PET-OMat-S+D3(BJ) (machine-learned potential) run on Cs3KAg2P2 [Pm] finished: cell volume per atom = 32.5 Å3/atom
HISS run on RhRuFeGe [F-43m] finished: cell volume per atom = 13.2 Å3/atom
HSE06 run on HfSr2Se4 [I4/mmm] finished: cell volume per atom = 29.3 Å3/atom
mBEEF run on rhombohedral Bi [R-3m] finished: cell volume per atom = 34.8 Å3/atom [measured: volume 35.38 Å³/atom (diffraction)]
PET-OMAD-S (machine-learned potential) run on Si4GeSn3 [R3m], (0001) biaxial strain, ε = +2% finished: cell volume per atom = 25.9 Å3/atom
HISS run on Al3Co2Ti [P4/mmm] finished: cell volume per atom = 12.5 Å3/atom
PET-OMAD-S (machine-learned potential) run on HgP2 [I4122] finished: cell volume per atom = 21.9 Å3/atom
r2SCAN run on SnSrF6 [Fm-3m] finished: cell volume per atom = 21.0 Å3/atom
PET-OMat-S (machine-learned potential) run on Lu2Ir3Ga [R-3m] finished: cell volume per atom = 17.6 Å3/atom
WC run on NiAs-type BaO finished: cell volume per atom = 20.2 Å3/atom
PBEsol run on CuInSb2 [Cmmm] finished: cell volume per atom = 24.3 Å3/atom
HSE06 run on ZnHgMgSe3 [P3m1], (11-20) biaxial strain, ε = -2% finished: cell volume per atom = 25.7 Å3/atom
PBEsol run on TiHfPb2O6 [R3] finished: cell volume per atom = 16.0 Å3/atom
r²SCAN+D3(BJ)-ATM run on VNO2F6 [Cmmm], at 2 GPa finished: cell volume per atom = 11.4 Å3/atom
r²SCAN+D3(BJ) run on Ga3AlS4F4 [P3m1] finished: cell volume per atom = 19.1 Å3/atom
PBEsol run on SnPb2SSe2 [Fmm2] finished: cell volume per atom = 26.8 Å3/atom